HSE06 gives AuGa (P2_1/m) a calculated band gap of 0.0 eV. In the lab, AuGa (Pnma) shows a band gap of 0 eV (a metal, no gap).

HSE06+D3(BJ) predicts that Hf2TaNbS4Se4 (C2/m) has a calculated band gap of 0.0 eV.

LDA gives MgZnC4N4S4 (I-4) (remark: doubtful: it relaxed to a cell whose proportions differ from the given one's by over 8%) a calculated band gap of 3.7 eV.

HISS+SOC gives TiPdPtIn (F-43m) a calculated band gap of 0.0 eV.

HSE12 predicts that Mg4Rh2SnGe (P-6m2) has a calculated band gap of 0.0 eV.

PBEsol gives Ba3Cd3SbAs2H3 (R3) (on the lattice of Ba3Mg3SbAs2H3) a calculated band gap of 1.0 eV.

PBEsol gives A15 Cr3Pt (at 4.5 GPa) a calculated band gap of 0.0 eV.

HSE06+D3(BJ) predicts that TiMo3S6Te2 (P3m1) has a calculated band gap of 0.0 eV.